We ran PBE on a (11-20)-oriented surface of trigonal Al2GaAs3 (P3m1) (slab thickness = 6.0 Å) (remark: doubtful: it includes the strain energy of another functional's geometry) and found that its surface formation energy is 0.74 J m-2.
When rock-salt ZnO (Fm-3m) is calculated with PBEsol, the V/N is 9.7 A^3/atom. Measurements on ZnO (P63mc) find a volume of 11.90 Å³/atom (298 K, diffraction).
When a (10-10)-oriented surface of hexagonal ZrN (P6_3/mmc) (slab thickness = 8.2 Å) is calculated with r²SCAN (remark: doubtful: it includes the strain energy of another functional's geometry), the surface formation energy is 1.71 J m-2.
We ran MACE-MPA-0+D3(BJ) (machine-learned potential) on tetragonal SnSiC2 (P-4m2) and found that its bulk elastic modulus is 155 GPa.
We ran PBEsol on a neutral H interstitial defect (H_{i}) in trigonal Si6GeC5 (P31m) (36-atom host supercell, chemical potentials taken from the elemental phases) (remark: doubtful: it includes the strain energy of another functional's geometry) and found that its defect formation enthalpy ΔHf is 1.88 eV.
We ran vdW-DF2 on the (10-10) surface of Na3Cl2I (P-3m1) (11.0 Å film) (remark: doubtful: it includes the strain energy of another functional's geometry) and found that its surface formation energy is 0.47 J m-2.
We ran PBEsol on a (110)-oriented surface of orthorhombic CoFeB (Fmmm) (slab thickness = 7.1 Å) and found that its calculated electronic band gap is 0.00 eV.
We ran LDA on BaSrZrTiO6 (F-43m) and found that its electron band mass is 0.55 m_e.
When a (001)-oriented surface of MnP-type NiSi (Pnma) (slab thickness = 5.6 Å) is calculated with LDA, the density of states within about 0.2 eV of the Fermi energy is 0.621 states/eV per atom.
When a sheet of BN (Fmm2) (1 layer) is calculated with PBE, the IP is 5.82 eV.
We ran PBE on a (11-20)-oriented surface of rhombohedral Pb2SeTe (R-3m) (slab thickness = 8.9 Å) and found that its electron affinity χ is 3.76 eV.
When monoclinic Hg4TeSO8 (P2) is calculated with PBEsol, the electron band mass is 0.31 m_e.